DFT results

crystal  space group  system  experimental value  functional  remark  result
RhGe (rhodium germanide)  Pnma, #62  +2.25% shear strain between [010] and [001]  -  PET-MAD-S 1.6 (machine-learned potential)  -  E<sub>strained</sub> − E<sub>unstrained</sub> 1.540 meV/atom; shear stress σ<sub>s</sub> 1.492 GPa
R-niobium pentoxide  C2/m, #12  +2.4% uniaxial strain along [001]  -  DFT-r2SCAN  -  E<sub>strained</sub> − E<sub>unstrained</sub> 4.162 meV/atom; σ<sub>uniaxial</sub> (tensile > 0) 3.938 GPa
Sr2ScO3F  P4/nmm  -  Sr2ScO3F (K2MgF4-type layered perovskite, I4/mmm): band gap 5.38 eV (powder, diffuse reflectance spectroscopy)  DD-r²SCANH  -  theoretical band gap 6.46 eV
Ta<sub>4</sub>Ga<sub>3</sub>Al  Pmm2, #25  -  -  PET-OMat-S (machine-learned potential)  without LO-TO splitting  highest Γ-point phonon frequency 417 cm^-1